Computed values

DFT (PBE) run on GeBi₂Te₄, atomically thin sheet finished: ionization energy = 5.09 eV
HSE06 hybrid DFT run on ZrTiSe4 (space group P21/m) finished: calculated band gap = 0.90 eV
revPBE run on gamma-nickel finished: magnetic moment = 0.63 μB per atom; vs expt.: saturation moment per atom 0.616 μB (fcc, ground state, T = 0)
PBE+D3(BJ) run on zinc-blende GaAs (space group F-43m), -4.5% uniaxial strain along [111], other dimensions held (remark: without LO-TO splitting) finished: highest zone-center phonon = 287 cm⁻¹; vs expt.: unstrained GaAs (F-43m): highest zone-centre phonon 269 cm⁻¹ (far-infrared ellipsometry)
HSE06@PBE run on GaBiO₃ (space group R3c, #161), -0.75% (0001) biaxial strain finished: calculated band gap = 4.31 eV
PET-MAD-S 1.6 (machine-learned potential) run on ScGa2B3N6 (space group Cm) finished: volume = 9.0 Å³ per atom
DFT (PBE) run on Cd₄As₂S (space group P3m1, #156), -2% (0001) biaxial strain finished: density of states within about 0.2 eV of the Fermi level = 0.091 states/eV per atom, energy relative to the unstrained cell = 6.913 meV/atom, mean in-plane stress, positive in tension = -1.904 GPa
DFT (PBEsol) run on ordered Ga₀.₅Al₀.₅P (space group Cm, #8), +1.6% (001) biaxial strain finished: lowest optical phonon at the zone centre (negative if imaginary) = 85.58 cm⁻¹, mean electronic relative permittivity = 9.542, long-wavelength refractive index (mean over directions) = 3.089
rev-vdW-DF2 run on AlB2-type TiB2 (space group P6/mmm) finished: lowest optical phonon at the zone centre (negative if imaginary) = 514.0 cm⁻¹
DFT (PBE) run on InGaN2 (space group Cm), +3% uniaxial strain along [100] finished: volume = 14.0 Å³ per atom
r2SCAN meta-GGA run on AlInZn₃O₆ (space group R3m, #160), uniaxial [0001] strain of -1% finished: volume = 11.4 Å³ per atom
MACE-MPA-0+D3(BJ) (machine-learned potential) run on Ga₃ScO₆ (space group Cm, #8) finished: volume = 10.7 Å³ per atom
revPBE run on MnFeCo2 (space group Cmm2) (remark: doubtful: it includes the strain energy of another functional's geometry) finished: formation energy = 0.07 eV per atom
CHGNet 0.3.0 (machine-learned potential) run on rutile VO2 (space group P42/mnm), +0.75% shear strain between [001] and [110] (remark: doubtful: it relaxed to a cell whose proportions differ from the given one's by over 8%) finished: energy relative to the unstrained cell = 0.087 meV/atom, shear stress = 0.407 GPa
PET-OMAD-S (machine-learned potential) run on L21 Ru₂AlTi finished: longitudinal speed of sound in a polycrystal = 6.267 km/s, transverse speed of sound in a polycrystal = 3.380 km/s, elastic Debye temperature = 470.3 K
PBE+D3(BJ) run on WSbBr (space group P6̄m2, #187) finished: volume = 21.4 Å³ per atom
AM05 run on PtPd4 (space group R-3m), +2% uniaxial strain along [0001], other dimensions held finished: density of states within about 0.2 eV of the Fermi level = 2.032 states/eV per atom
DFT (PBE) run on Sn₂CGe (space group P4̄m2, #115) (remark: without LO-TO splitting) finished: highest zone-center phonon = 449 cm⁻¹
DFT (PBE) run on GeGa2Te4, sheet finished: work function = 4.90 eV
DFT (PBEsol) run on NiCoSi₄ (space group P4/mmm, #123), uniaxial [100] strain of -2.4% finished: density of states within about 0.2 eV of the Fermi level = 0.175 states/eV per atom, energy relative to the unstrained cell = 5.793 meV/atom, uniaxial stress, positive in tension = -5.665 GPa
MACE-MPA-0 (machine-learned potential) run on V₅P₄Br₄ (space group Cm, #8) finished: shear modulus (Hill average) = 18.72 GPa, Young's modulus (Hill average) = 45.75 GPa
r2SCAN meta-GGA run on Y3Sc4N7 (space group Cm), -1% biaxial strain in the (001) plane finished: longest distance from Y to its first shell of neighbours = 2.427 Å, strain normal to the (001) plane = 0.475 %
PBE+U run on Eu3Al2P4 (space group C2/c) finished: volume = 24.5 Å³ per atom
PET-OMat-S (machine-learned potential) run on Zr2MoN3 (space group P-3m1), -1.6% uniaxial strain along [0001] finished: energy relative to the unstrained cell = 2.462 meV/atom, uniaxial stress, positive in tension = -4.587 GPa
PET-MAD-S 1.6 (machine-learned potential) run on ordered AlP₀.₈Sb₀.₂ (space group Imm2, #44) finished: volume = 22.1 Å³ per atom
r2SCAN meta-GGA run on ordered Sn₀.₈₇₅Si₀.₁₂₅ (space group Cm, #8) finished: formation energy = 0.08 eV per atom
PET-OMat-S (machine-learned potential) run on NiCoMnGe (space group F4̄3m, #216) finished: formation energy = -0.21 eV per atom
rev-vdW-DF2 run on TaSi₄C₃Ge₂ (space group R3m, #160) finished: formation energy = 0.10 eV per atom
DFT (PBEsol) run on NiMnF₄ (space group Cmmm, #65) finished: formation energy = -1.98 eV per atom
PET-OMat-S (machine-learned potential) run on Hg₂La (space group P6/mmm, #191) finished: volume = 27.1 Å³ per atom; vs expt.: volume 25.83 Å³/atom (diffraction)
PBE+D3(BJ) run on NbMoSn2S8 (space group Pmm2) finished: formation energy = -0.52 eV per atom
MACE-MPA-0 (machine-learned potential) run on CsBiNb2O7 (space group P4/mmm) (remark: without LO-TO splitting) finished: highest zone-center phonon = 874 cm⁻¹